Simulation summary

Calculations on SnSi₃ (space group P6̄m2) (uniaxially strained by -0.5% along [0001]) with DFT-r2SCAN yield a cell length a of 4.027 angstrom, a c-axis length of 13.30 angstrom, a crystallographic density Dx of 3.607 g/cc, a mean nearest-neighbor separation of 2.417 angstrom, a shortest center-to-vertex distance in the Sn coordination polyhedron of 2.527 angstrom and a longest center-to-vertex distance in the Sn coordination polyhedron of 2.597 angstrom.
Calculations on Zn₄Mg₃O₇ (space group R3m) with DFT-r2SCAN yield a cell length a of 3.225 angstrom, a c-axis length of 55.09 angstrom, a crystallographic density Dx of 4.481 g/cc, a mean nearest-neighbor separation of 1.969 angstrom, a shortest center-to-vertex distance in the Mg coordination polyhedron of 1.962 angstrom and a longest center-to-vertex distance in the Mg coordination polyhedron of 1.978 angstrom.
Calculations on HfBi₂SrO₆ (space group R3) with DFT-HSE06 yield a cell length a of 6.034 angstrom, a c-axis length of 15.36 angstrom, a crystallographic density Dx of 8.025 g/cc, a mean nearest-neighbor separation of 2.148 angstrom, a shortest center-to-vertex distance in the O coordination polyhedron of 2.044 angstrom and a longest center-to-vertex distance in the O coordination polyhedron of 2.523 angstrom.
Calculations on AlPO₄ (space group P2₁) ((001) plane strained biaxially by +1.2%) with DFT-HSE06 yield a cell length a of 5.143 angstrom, a cell length b of 8.551 angstrom, a c-axis length of 5.142 angstrom, a crystallographic density Dx of 2.068 g/cc, a mean nearest-neighbor separation of 1.556 angstrom and a shortest center-to-vertex distance in the Al coordination polyhedron of 1.727 angstrom. When unstrained AlPO4 (berlinite, P3121) is measured, the density is 2.64 g/cm³ (natural crystal).
With DFT-r2SCAN, we obtain for TaLaCa₂O₆ (space group R3̄) (P = 5 GPa) a cell length a of 5.873 angstrom, a c-axis length of 14.01 angstrom, a crystallographic density Dx of 5.902 g/cc, a mean nearest-neighbor separation of 2.084 angstrom, a shortest center-to-vertex distance in the Ca coordination polyhedron of 2.277 angstrom and a longest center-to-vertex distance in the Ca coordination polyhedron of 2.523 angstrom.
Calculations on MgBaO₂ (space group P4/nmm) (P = 4 GPa) with DFT-HSE06 yield a cell length a of 3.885 angstrom, a c-axis length of 7.663 angstrom, a crystallographic density Dx of 5.558 g/cc, a mean nearest-neighbor separation of 2.156 angstrom, a shortest center-to-vertex distance in the Mg coordination polyhedron of 2.004 angstrom and a longest center-to-vertex distance in the Mg coordination polyhedron of 2.037 angstrom.
With DFT-PBEsol, we obtain for ScGdO₃ (space group Pnma) (uniaxially strained by -1% along [001]) a cell length a of 5.732 angstrom, a cell length b of 7.927 angstrom, a c-axis length of 5.392 angstrom, a crystallographic density Dx of 6.783 g/cc, a mean nearest-neighbor separation of 2.111 angstrom and a shortest center-to-vertex distance in the Gd coordination polyhedron of 2.239 angstrom. In experiments on ScGdO3 (orthorhombic perovskite, Pnma), a = 5.481, c = 7.929 Å (Pbnm setting, on the paper's own axes). In experiments on unstrained ScGdO3 (perovskite, Pnma), the density is 6.638 g/cm³ (from unit-cell volume).
Calculations on Sn₂TiHfC₄ (space group P3m1) ((112̄0) plane strained biaxially by -3%) with DFT-r2SCAN yield a cell length a of 3.467 angstrom, a c-axis length of 11.09 angstrom, a crystallographic density Dx of 7.168 g/cc, a mean nearest-neighbor separation of 2.089 angstrom, a shortest center-to-vertex distance in the Hf coordination polyhedron of 2.125 angstrom and a longest center-to-vertex distance in the Hf coordination polyhedron of 2.149 angstrom.
With DFT-r2SCAN, we obtain for BeZnS2 (space group P-4m2) (+1.5% biaxial strain in the (001) plane) a cell length a of 3.664 angstrom, a c-axis length of 5.111 angstrom, a crystallographic density Dx of 3.352 g/cc, a mean nearest-neighbor separation of 2.197 angstrom, a shortest center-to-vertex distance in the Zn coordination polyhedron of 2.316 angstrom and a longest center-to-vertex distance in the Zn coordination polyhedron of 2.316 angstrom.
With DFT-r2SCAN, we obtain for Y2FeZnC (space group P4/mmm) (+3.6% uniaxial strain along [110]) a cell length a of 5.001 angstrom, a c-axis length of 3.628 angstrom, a crystallographic density Dx of 5.700 g/cc, a mean nearest-neighbor separation of 2.344 angstrom, a shortest center-to-vertex distance in the Fe coordination polyhedron of 1.814 angstrom and a longest center-to-vertex distance in the Fe coordination polyhedron of 1.814 angstrom.
With DFT-r2SCAN, we obtain for AuAgS₂ (space group C2/m) a cell length a of 7.865 angstrom, a cell length b of 3.525 angstrom, a c-axis length of 6.556 angstrom, a crystallographic density Dx of 7.273 g/cc, a mean nearest-neighbor separation of 2.389 angstrom and a β (conventional cell) of 112.0 °.
With DFT-r2SCAN, we obtain for Cs3KAu2AsP (space group Pm) (-2% biaxial strain in the (001) plane) a cell length a of 6.343 angstrom, a cell length b of 6.498 angstrom, a c-axis length of 7.001 angstrom, a crystallographic density Dx of 5.704 g/cc, a mean nearest-neighbor separation of 3.011 angstrom and a shortest center-to-vertex distance in the Au coordination polyhedron of 2.391 angstrom.
With r2SCAN+D3(BJ), we obtain for BiSbTe₃ (space group P2/m) (P = 1 GPa) a cell length a of 7.476 angstrom, a cell length b of 4.306 angstrom, a c-axis length of 10.52 angstrom, a crystallographic density Dx of 7.207 g/cc, a mean nearest-neighbor separation of 3.035 angstrom and a shortest center-to-vertex distance in the Te coordination polyhedron of 2.980 angstrom.
Calculations on InS (space group Pnnm) (+0.8% biaxial strain in the (001) plane) with DFT-r2SCAN yield a cell length a of 4.754 angstrom, a cell length b of 10.74 angstrom, a c-axis length of 3.952 angstrom, a crystallographic density Dx of 4.837 g/cc, a mean nearest-neighbor separation of 2.534 angstrom and a shortest center-to-vertex distance in the S coordination polyhedron of 2.534 angstrom. Experiment gives InS (orthorhombic, Pnnm) a = 4.451, b = 10.65, c = 3.946 Å (single crystal, 275 K, single-crystal X-ray diffraction, on the paper's own axes). Experiment gives unstrained InS (Pnnm) a density of 5.18 g/cm³.
With DFT-HSE06, we obtain for CaSr₃Br₈ (space group I4/mmm) a cell length a of 7.350 angstrom, a c-axis length of 14.70 angstrom, a crystallographic density Dx of 3.942 g/cc, a mean nearest-neighbor separation of 3.149 angstrom, a shortest center-to-vertex distance in the Br coordination polyhedron of 3.133 angstrom and a longest center-to-vertex distance in the Br coordination polyhedron of 3.734 angstrom.
With DFT-r2SCAN, we obtain for Gd2S3-type Y2O3 (space group Pnma) a cell length a of 5.975 angstrom, a cell length b of 3.315 angstrom, a c-axis length of 12.93 angstrom, a crystallographic density Dx of 5.859 g/cc and a mean nearest-neighbor separation of 2.265 angstrom. Experimentally, Y2O3 (Ia-3) has a density of 5.01 g/cm³ (298 K).
Calculations on MoTeS₄ (space group P2/m) ((100) plane strained biaxially by +2%) with r2SCAN+rVV10 yield a cell length a of 6.094 angstrom, a cell length b of 3.729 angstrom, a c-axis length of 6.548 angstrom, a crystallographic density Dx of 4.191 g/cc, a mean nearest-neighbor separation of 2.503 angstrom and a shortest center-to-vertex distance in the Te coordination polyhedron of 2.609 angstrom.
With DFT-HSE06, we obtain for HfLi₂RbCsSe₄ (space group P2) a cell length a of 6.357 angstrom, a cell length b of 6.327 angstrom, a c-axis length of 7.673 angstrom, a crystallographic density Dx of 4.236 g/cc, a mean nearest-neighbor separation of 2.805 angstrom and a β (conventional cell) of 112.7 °.
Calculations on Ga₄InSb₅ (space group R3m) ((0001) plane strained biaxially by -1.2%) with DFT-r2SCAN yield a cell length a of 4.343 angstrom, a c-axis length of 54.24 angstrom, a crystallographic density Dx of 5.636 g/cc, a mean nearest-neighbor separation of 2.663 angstrom, a shortest center-to-vertex distance in the Ga coordination polyhedron of 2.644 angstrom and a longest center-to-vertex distance in the Ga coordination polyhedron of 2.659 angstrom.
Calculations on BiSnAg (space group F4̄3m) with DFT-r2SCAN yield a cell length a of 6.904 angstrom, a crystallographic density Dx of 8.792 g/cc and a mean nearest-neighbor separation of 2.989 angstrom.
Calculations on Cr₃Ta₄ (space group P6/mmm) (uniaxially strained by +3.6% along [0001]) with DFT-r2SCAN yield a cell length a of 4.826 angstrom, a c-axis length of 5.426 angstrom, a crystallographic density Dx of 13.35 g/cc, a mean nearest-neighbor separation of 2.601 angstrom, a shortest center-to-vertex distance in the Cr coordination polyhedron of 2.413 angstrom and a longest center-to-vertex distance in the Cr coordination polyhedron of 2.413 angstrom.
Calculations on ZnBe₂Se₃ (space group Cc) with DFT-HSE06 yield a cell length a of 6.516 angstrom, a cell length b of 11.33 angstrom, a c-axis length of 6.501 angstrom, a crystallographic density Dx of 4.692 g/cc, a mean nearest-neighbor separation of 2.262 angstrom and a β (conventional cell) of 109.1 °.
Calculations on AgTmTe₂ (space group P4̄2₁m) with DFT-PBEsol yield a cell length a of 6.921 angstrom, a c-axis length of 4.697 angstrom, a crystallographic density Dx of 7.854 g/cc and a mean nearest-neighbor separation of 2.868 angstrom. Experiment gives it a = 7.091, c = 4.526 Å (low-temperature tetragonal, powder XRD) and a density of 7.78 g/cm³ (tetragonal, AgGdTe2 type, X-ray).
With DFT-PBEsol, we obtain for GaB₂N₂P (space group I4̄m2) ((001) plane strained biaxially by +2.4%) a cell length a of 3.047 angstrom, a c-axis length of 12.73 angstrom, a crystallographic density Dx of 4.226 g/cc, a mean nearest-neighbor separation of 1.797 angstrom, a shortest center-to-vertex distance in the Ga coordination polyhedron of 1.930 angstrom and a longest center-to-vertex distance in the Ga coordination polyhedron of 1.930 angstrom.